| Formula | Symmetry | Case | Method | Remark | Result | experiment |
|---|---|---|---|---|---|---|
| CuAuCrO5 | I4/mmm | - | r²SCAN+U | - | E_form -0.83 eV atom⁻¹ | - |
| MgPd3 | P63/mmc | - | r2SCAN | - | theoretical density 9.35 g/cm^3; signed distance to the hull of all other phases (positive above) 21 meV atom⁻¹; cohesion energy 3.95 eV atom⁻¹; density of states at the Fermi energy 1.17 per eV per atom | - |
| orthorhombic LiGaSi₂ | No. 44 | - | r2SCAN | - | net spin moment 0.00 μ_B/atom | - |
| monoclinic copper zirconate (CuZrO₃) | No. 11 | - | r2SCAN | - | E_form -2.41 eV atom⁻¹ | - |
| rock salt lithium bromide | No. 225 | - | HSE06 | - | calculated smallest valence-to-conduction band separation at the same k-point 6.21 eV | band gap = 7.95 eV (NaCl structure) |
| MgSb2O6 | Pbcn | - | r²SCAN+rVV10 | - | net spin moment 0.00 μ_B/atom | - |
| Zn2CrS4 | Pnnm | - | r²SCAN+rVV10 | - | V/N 18.0 A^3/atom | - |
| triclinic Sr₂ZnI₆ | No. 2 | - | r2SCAN | - | theoretical density 4.08 g/cm^3; signed distance to the hull of all other phases (positive above) 18 meV atom⁻¹; cohesion energy 2.92 eV atom⁻¹ | - |
| CuAl2O4 | P42/mcm | - | r²SCAN+U+rVV10 | - | bulk modulus K 136 GPa | - |
| monoclinic ScGaO | No. 7 | - | r2SCAN | - | V/N 14.3 A^3/atom | - |
| tetragonal indium monobismuthide (InBi) | No. 136 | - | r2SCAN | - | net spin moment 0.00 μ_B/atom | - |
| orthorhombic Mn₃As | No. 63 | - | r²SCAN+rVV10 | - | net spin moment 0.00 μ_B/atom | - |
| Nb13B2N5 | P3 | - | r2SCAN | - | V/N 13.5 A^3/atom | - |
| tetragonal silver gallate (AgGaO₂) | No. 122 | - | HSE06 | - | calculated smallest valence-to-conduction band separation at the same k-point 1.75 eV | AgGaO2 (Pna21): band gap = 2.19 eV (powder) |
| monoclinic LiAg₂VO₄ | No. 9 | - | r2SCAN | - | theoretical density 5.19 g/cm^3; signed distance to the hull of all other phases (positive above) 21 meV atom⁻¹; cohesion energy 4.59 eV atom⁻¹ | - |
| orthorhombic Co₁₂Rh₃Pt | No. 44 | double counting: fixed, kelvin: 600 | r²SCAN+DMFT at 600 K with a fixed double counting, paramagnetic | - | calculated paramagnetic-phase band gap from dynamical mean-field theory 0.0 eV; largest long-lived local moment of the paramagnet along a single axis from dynamical mean-field theory 0.71 μ_B | - |
| rhombohedral Co₂In₂Si₃ | No. 166 | - | r2SCAN | - | V/N 16.2 A^3/atom | - |
| monoclinic Zn₃Sb₂As₄ | No. 4 | - | r2SCAN | - | net spin moment 0.00 μ_B/atom | - |
| MgOs2O6 | Pbcn | - | r2SCAN | - | V/N 10.9 A^3/atom | - |
| tetragonal Cs₂FeVSe₄ (101) surface | No. 93 | - | r²SCAN+rVV10 | may be polar | surface energy σ 0.46 J/m² | - |
| SnWO3 | P-1 | - | r²SCAN+rVV10 | - | calculated smallest valence-to-conduction band separation at the same k-point 0.62 eV | - |
| orthorhombic Mg₄HfN₄ | No. 58 | - | r2SCAN | - | net spin moment 0.00 μ_B/atom | - |
| monoclinic trivanadium heptaoxide (V₃O₇) | No. 15 | - | r²SCAN+U | - | calculated E_gap 0.84 eV | - |
| Ga2SiS5 | Cmc21 | - | r²SCAN+rVV10 | - | theoretical density 3.19 g/cm^3; signed distance to the hull of all other phases (positive above) 14 meV atom⁻¹; cohesion energy 4.06 eV atom⁻¹ | - |